{"formula": "titanium molybdenum sulfide (TiMo2S8)", "sg": "P-3m1", "case": "under an applied pressure of 2 GPa", "xc": "HSE06+D3(BJ)", "calculated bandgap [eV]": 0.40}
{"formula": "ScPtSi", "sg": "I41md", "xc": "PBEsol", "mean atomic volume [Å^3/atom]": 17.7}
{"formula": "Lu2SeO5", "sg": "Aem2", "xc": "r2SCAN+D3(BJ)", "mass per unit volume [g/cc]": 7.783, "mean NN distance [Å]": 1.897, "unit-cell edge length a [Å]": 10.53, "lattice parameter b [Å]": 15.65, "c lattice constant [Å]": 5.272, "mean distance between the Lu site and its first-shell neighbors [Å]": 2.133}
{"formula": "LaScPd2InGa", "sg": "Cm", "xc": "r²SCAN", "energy per atom referenced to the P2/m atomic arrangement [meV per atom]": 7.077}
{"formula": "PdTa2O6", "sg": "P42/mnm", "xc": "vdW-DF3-opt1", "mean atomic volume [Å^3/atom]": 12.0}
{"formula": "sodium antimony disulfide (NaSbS2)", "sg": "C2/m", "case": "+3% (001) biaxial strain, out-of-plane dimension fixed", "xc": "HSE06@PBE", "calculated bandgap [eV]": 0.92, "experiment": "unstrained NaSbS2 (monoclinic, C2/c): band gap 1.73 eV (powder, 300 K, UV-Vis diffuse reflectance)"}
{"formula": "In2B4PSb5", "sg": "P3m1", "case": "-0.75% biaxial strain parallel to (0001)", "xc": "rev-vdW-DF2", "remark": "doubtful", "ΔE vs. the undeformed cell [meV per atom]": 1.247}
{"formula": "La2Zn3In5 intermetallic", "sg": "C2", "xc": "v2-sregTM", "density of states within about 0.2 eV of the Fermi energy [states/eV per atom]": 0.263}
{"formula": "GaInPAs", "sg": "Ima2", "xc": "HSE06", "enthalpy of formation [eV atom⁻¹]": -0.38}
{"formula": "BiSbP2Te6", "sg": "Cm", "case": "-3% biaxial strain parallel to (100)", "xc": "vdW-DF3-opt1", "mean atomic volume [Å^3/atom]": 28.9}
{"formula": "Ir2Ga5 intermetallic", "sg": "C2/c", "xc": "HSE06", "density of states within about 0.4 eV of the Fermi energy [states/eV per atom]": 0.134}
{"formula": "C22H14N2", "sg": "P2_1/c", "case": "under an applied pressure of 4.5 GPa", "xc": "non-SCC DFTB+LJ (tight binding)", "calculated Eg (direct) [eV]": 2.384}
{"formula": "WMoSe4", "sg": "Cmm2", "xc": "rev-vdW-DF2", "enthalpy of formation [eV atom⁻¹]": -0.61}
{"formula": "iridium gallium oxide (IrGa2O6)", "sg": "Pnnm", "case": "+2% strain applied along the [100] axis", "xc": "LDA", "density of states within about 0.4 eV of the Fermi energy [states/eV per atom]": 0.467}
{"formula": "lead mercury sulfide (PbHgS2)", "sg": "C2/m", "xc": "WC", "enthalpy of formation [eV atom⁻¹]": -0.45}
{"formula": "yttrium copper oxide (YCuO3)", "sg": "R-3c", "case": "+0.8% biaxial strain parallel to (0001)", "xc": "HSE12s", "density of states within about 0.2 eV of the Fermi energy [states/eV per atom]": 0.165, "ΔE vs. the undeformed cell [meV per atom]": 1.592, "mean in-plane stress (negative in compression) [GPa]": 2.961}
{"formula": "vanadium ruthenium germanide (V5RuGe2)", "sg": "P-4m2", "xc": "r²SCAN", "unit-cell edge length a [Å]": 4.706, "c lattice constant [Å]": 4.758, "mass per unit volume [g/cc]": 7.895, "mean NN distance [Å]": 2.420, "distance from germanium to the closest atom in its first coordination shell [Å]": 2.619, "maximum first-shell Ge–neighbour separation r_max [Å]": 2.693}
{"formula": "CaGaNO", "sg": "Pca21", "xc": "r²SCAN", "mass per unit volume [g/cc]": 4.131, "mean NN distance [Å]": 2.022, "unit-cell edge length a [Å]": 5.920, "lattice parameter b [Å]": 7.186, "c lattice constant [Å]": 5.284, "⟨d⟩ from the Ca site to its 4 NNs [Å]": 2.319}
{"formula": "Al2Ga2N2PAs", "sg": "Pm", "xc": "PBEsol", "mean atomic volume [Å^3/atom]": 15.5}
{"formula": "Ba4YBiO8", "sg": "Cmmm", "xc": "DD-r2SCANH", "calculated bandgap [eV]": 4.18}
{"formula": "barium zirconium vanadium oxide (BaZrV2O8)", "sg": "P-3m1", "xc": "PET-OMat-S (machine-learned potential)", "elastic modulus C44 [GPa]": 27.22, "Poisson's ratio from the Hill-averaged bulk and shear moduli": 0.311, "polycrystalline longitudinal sound velocity [km/s]": 5.218, "polycrystalline transverse sound velocity [km/s]": 2.730, "θD^el [K]": 350.5}
{"formula": "Cu3GeO4", "sg": "I-42m", "xc": "r²SCAN", "magnetization M [μ_B/atom]": 0.13}
{"formula": "lead tin sulfide (Pb2SnS3)", "sg": "P-3m1", "xc": "PBEsol", "calculated bandgap [eV]": 0.00}
{"formula": "LiOsAs2O6", "sg": "R3", "xc": "TASK", "magnetization M [μ_B/atom]": 0.30}